Simulation summary

Li2GeO3 (Cmc21); DFT (LDA); mean atomic volume 10.4 Å³/atom [experimental value: volume 10.66 Å³/atom (diffraction)]